Q: What does DFT-PBE give for CsSnF3 (P213)?
A: The volume is 28.4 Å³ per atom.
In the lab, CsSnF3 (P21/c) shows a volume of 22.72 Å³/atom (296 K, diffraction).

Q: What does DFT-r2SCAN give for orthorhombic La2Rh3Sn5 (Ibam, #72)?
A: The volume is 22.8 Å³ per atom.
Experimentally, it has a volume of 22.12 Å³/atom (diffraction).

Task: estimate the DFT-PBE result for matlockite-type LaOI.
Answer: volume 29.9 Å³ per atom
When LaOI (P4/nmm) is measured, the volume is 26.12 Å³/atom (diffraction).

Q: What does r2SCAN+U give for orthorhombic KFe2OF5 (Immm, #71)?
A: The volume is 13.6 Å³ per atom.

Task: estimate the r2SCAN+D4 result for orthorhombic PSF3 (Pnma, #62).
Answer: volume 18.6 Å³ per atom

Q: What does DFT-r2SCAN give for triclinic Li2Pd3As2O12 (P-1, #2)?
A: The volume is 11.2 Å³ per atom.

Q: What does DFT-r2SCAN give for cubic TaNb3 (Pm-3n, #223)?
A: The volume is 18.5 Å³ per atom.

Task: estimate the r2SCAN+U result for monoclinic CoMnFeF6 (Cm, #8).
Answer: volume 12.5 Å³ per atom

Q: What does DFT-r2SCAN give for monoclinic Cu3GeO5 (P2/m, #10)?
A: The volume is 10.3 Å³ per atom.

Q: What does DFT-PBE give for trigonal HfTa4Ge3B (P-31m, #162) (ISPIN = 1)?
A: The volume is 15.7 Å³ per atom.

Task: estimate the r2SCAN+U result for orthorhombic PbFe2F6 (Fddd, #70).
Answer: volume 15.2 Å³ per atom

Q: What does DFT-r2SCAN give for rhombohedral NaPd2O4 (R-3m, #166)?
A: The volume is 11.2 Å³ per atom.

Q: What does r2SCAN+rVV10 give for AgI (P63cm)?
A: The volume is 32.8 Å³ per atom.
In experiments on AgI (P6mm), the volume is 34.45 Å³/atom (diffraction).

Task: estimate the r2SCAN+rVV10 result for orthorhombic SrS2O7 (Pmn21, #31).
Answer: volume 12.1 Å³ per atom

Task: estimate the r2SCAN+rVV10 result for rhombohedral AgScTe2 (R-3m, #166).
Answer: volume 26.4 Å³ per atom

Task: estimate the r2SCAN+rVV10 result for triclinic Na3Ni11Co3O28 (P1, #1).
Answer: volume 10.2 Å³ per atom

Task: estimate the r2SCAN+rVV10 result for monoclinic Rb7Br9 (P2/m, #10).
Answer: volume 35.4 Å³ per atom

Q: What does r2SCAN+U give for ZnFe3O6 (R3)?
A: The volume is 10.1 Å³ per atom.

Q: What does r2SCAN+rVV10 give for orthorhombic CoMnSe2 (Pmc21, #26)?
A: The volume is 22.8 Å³ per atom.

Q: What does r2SCAN+rVV10 give for triclinic NH4SF3 (P1, #1)?
A: The volume is 10.5 Å³ per atom.

Task: estimate the DFT-r2SCAN result for FeAl3O6 (Cm).
Answer: volume 9.9 Å³ per atom

Q: What does DFT-PBE give for Zr4Ir7As6 (Im-3m)?
A: The volume is 16.7 Å³ per atom.

Task: estimate the r2SCANh result for triclinic KAs3O4Cl2 (P1, #1).
Answer: volume 23.2 Å³ per atom

Task: estimate the rev-vdW-DF2 result for LaRuSi (P4/nmm).
Answer: volume 21.1 Å³ per atom
Experimentally, it has a volume of 20.92 Å³/atom (diffraction).

Task: estimate the r2SCANh result for hexagonal Ba3ZnTa2O9 (P63/mmc, #194).
Answer: volume 14.3 Å³ per atom

Task: estimate the r2SCAN+rVV10 result for monoclinic Ca3(CN2)Te2 (C2/m, #12).
Answer: volume 22.7 Å³ per atom

Task: estimate the rev-vdW-DF2 result for LuSBr (Pmmn).
Answer: volume 27.8 Å³ per atom

Task: estimate the r2SCAN+U result for orthorhombic CoAsO4 (Cmcm, #63).
Answer: volume 11.4 Å³ per atom

Task: estimate the DFT-r2SCAN result for rhombohedral VO2 (R-3, #148).
Answer: volume 12.8 Å³ per atom
Measurements on VO2 (P21/c) find a volume of 9.84 Å³/atom (diffraction).

Task: estimate the r2SCAN+U result for rhombohedral AgMnCl4 (R-3, #148).
Answer: volume 24.6 Å³ per atom

Q: What does r2SCAN+rVV10 give for tetragonal CdBe3Te4 (I-42m, #121)?
A: The volume is 25.1 Å³ per atom.

Q: What does DFT-r2SCAN give for CaLaC4 (C2/m)?
A: The volume is 16.5 Å³ per atom.